HSE06+BSE predicts that Al2LuYO6 (P-3m1, trigonal) has a 589 nm reflectivity of 10.10 % and a refractive index at 589 nm of 1.932.
r2SCAN+SOC gives Rh2BaS6 (P-31m, trigonal) an average volume per atom of 21 Å³ per atom.
PBEsol predicts that Ni2Au3Ba (P6/mmm, hexagonal) has a density of states N(E) averaged over approximately E_F ± 0.2 eV of 0.600 states/eV per atom, a G_VRH of 46.50 GPa, an E_VRH of 123.2 GPa, an elastic constant C11 of 159.2 GPa, an elastic constant C12 of 84.91 GPa and an elastic constant C13 of 94.63 GPa.
PBEsol predicts that Ba2Si3O8 (P21, monoclinic) ((001)-plane biaxial strain: +1.5%, cell clamped out of plane) has a static dielectric constant κ of 11. When unstrained Ba2Si3O8 (P21/c) is measured, the static permittivity is 8.2 (polycrystal, 98.6% dense, Hakki-Coleman resonator).
OFR2 predicts that SnHf2 (I4/mcm, tetragonal) (remark: doubtful: it includes the strain energy of another functional's geometry) has an enthalpy of formation of -0.3 eV atom⁻¹.
LDA (VWN) predicts that TaS2 (Pa-3, cubic) (remark: doubtful: it includes the strain energy of another functional's geometry) has a total-energy difference E − E_P42/mnm of 263.5 meV per atom.
PBEsol+SOC predicts that Ni9Co2Fe (P4/mmm, tetragonal) has a density of states N(E) averaged over approximately E_F ± 0.4 eV of 1.256 states/eV per atom, a maximum local spin moment of 2.756 μ_B and a largest orbital moment magnitude on any atom of 0.103 μ_B.
PET-MAD-S 1.6 (machine-learned potential) gives V2Ti2C3 (C2/m, monoclinic) (-2.25% isotropic strain within the (001) plane) an average volume per atom of 10 Å³ per atom.